Simulation summary

lanthanum hafnate (La2Hf2O7) (P21/c) by r2SCAN → density 6.95 g/cc, ΔE vs. competing phases 171 meV atom⁻¹, cohesive energy 7.36 eV/atom; vs observed: La2Hf2O7 (pyrochlore, Fd-3m): density = 7.84 g/cm³
Th3Pd2Ge4 (C2/m) by r2SCAN → incompressibility 118 GPa
Mn4Ru3Ga2(01-1) (P-1) by r2SCAN → work function φ 3.8 eV
Ta4CN(111) (C2/m) by r2SCAN → surface energy per unit area 2.3 J/m²
Zr6In2N (Fm-3m), point defect Be(i) by r2SCAN (remark: with a doubt in its output) → binding energy (BE) of one additional Be atom -0.63 eV
BaO3 (Aea2) by r²SCAN+rVV10 → formation enthalpy -1.5 eV/atom
Zr6Rh7Ga16 (Fm-3m) by PBEsol → density 8.63 g/cc, ΔE vs. competing phases 34 meV atom⁻¹, density of states at the Fermi energy 0.65 per eV per atom
Ti4Nb3Mo2 (P-1) by PBEsol → formation enthalpy 0.0 eV/atom
SrTa2O6 (Pnma) by r2SCAN (remark: no self-trapped carrier was found) → EST (electron) 0.00 eV
Cu2TiTe3 (C2/m) by r²SCAN+rVV10 → elongation of the Wulff shape 1.12, equilibrium morphology flatness 1.868, Wulff area ratio A_{hkl}/A_total for the dominant form 43 %, surface energy weighted by Wulff facet area fractions 0.45 J/m², formation energy E_f of 5 nm NPs -0.390 eV/atom, particle sphericity from the Wulff construction 0.83
ZrB4(211) (P4/mbm) by r²SCAN+rVV10 → surface energy per unit area 1.6 J/m²
YCuTe2(01-12) (P3m1) by r2SCAN → surface energy per unit area 0.3 J/m²
LiSrP(10-12) (P63/mmc) by r2SCAN → surface energy per unit area 0.8 J/m²
Zr3Ti2Ge3(11-22) (P63/mcm) by r2SCAN → work function φ 3.8 eV
Bi12In3WO28 (P1) by r2SCAN → G 45 GPa, Young's modulus E 116 GPa
Ti2VC3 (P-3m1) by r2SCAN → direction-averaged CLTE at room temperature (full QHA with r2SCAN) 6.8 ppm/°C, fraction of the positive contribution to thermal expansion canceled by modes with negative Grüneisen parameters at room temperature (r2SCAN) 0.00 %
cristobalite-type boron arsenate by r2SCAN → high-frequency dielectric constant ε∞ (r2SCAN) 2.85
Ba3Y2O6 (I4/mmm) by HSE06 with spin-orbit coupling where it matters, over all directions → electron effective mass 1.28 m₀
HgZnSn2Sb4(101) (I-4) by r²SCAN+rVV10 → surface energy per unit area 0.6 J/m²
pyrochlore cadmium pyrotantalate, point defect Mg(i) by a hydrogen-like model (on r²SCAN's band mass) (remark: a hydrogen-like estimate) → donor energy level below the bottom of the conduction band 0.00 eV, deepest defect level measured from the nearest band edge 0.00 eV
KNd2NbO6 (C2/m), neutral O vacancy by r2SCAN (remark: 4f moments left out) → M_tot(with vacancy) − M_tot(pristine) 0.00 μB
Zn3V2O8 (Cmce), ion: Cu, by: interstitial, directions: 1 by a search for hops corrected in HSE06 (with a learned potential, which alone relaxed some or all structures) → HSE06 migration barrier of interstitial Cu along the lowest-energy path 0.75 eV
Co6Zn2CN (P4/mmm) by r2SCAN (remark: the magnetic order is undecided) → magnetic moment per atom 0.6 μB/atom
strontium thioaluminate (SrAl2S4) (Cccm) by r2SCAN → formation enthalpy -1.7 eV/atom
Pd3Sb(221) (Pmma) by r2SCAN → surface energy per unit area 1.1 J/m²
cadmium thiogallate (CdGa2S4) by HSE06 → atomic volume 23 Å^3/atom; vs observed: volume = 22.37 Å³/atom (diffraction)
Cd16ReSi15N32 (P1) by r2SCAN → density 6.14 g/cc, ΔE vs. competing phases 64 meV atom⁻¹, cohesive energy 4.52 eV/atom, density of states at the Fermi energy 0.10 per eV per atom
rhombohedral LaGaO3 (R-3c), (10-14) surface by r2SCAN → r2SCAN molecular adsorption energy of H2O -0.75 eV
In2SbAs(110) (P-4m2) by r²SCAN+rVV10 → surface energy per unit area 0.7 J/m²
LiLa3MnO7 (P21/m) by r²SCAN+U → G 78 GPa, Young's modulus E 195 GPa
schneiderhöhnite (Fe4As5O13) by r²SCAN+U → incompressibility 50 GPa
Sc4CS2 (R-3m) by r2SCAN → G 57 GPa, Young's modulus E 143 GPa